{"formula": "SrAg4Sb2", "sg": "R-3m", "case": "compare: mixture", "xc": "GGA-PBE", "volume in PBE [Å³ per atom]": 23.93, "formation energy in PBE [eV per atom]": -0.313, "measured": "volume 23.19 Å³/atom (295 K, diffraction)"}
{"formula": "Li3(N3)Br2", "sg": "No. 12", "case": "compare: mixture", "xc": "GGA-PBE", "volume in PBE [Å³ per atom]": 16.38, "formation energy in PBE [eV per atom]": -0.816}
{"formula": "Li2NiF4", "sg": "No. 139", "case": "compare: mixture", "xc": "GGA-PBE", "volume in PBE [Å³ per atom]": 10.20, "formation energy in PBE [eV per atom]": -2.391, "largest moment on an atom in PBE [μB]": 1.57}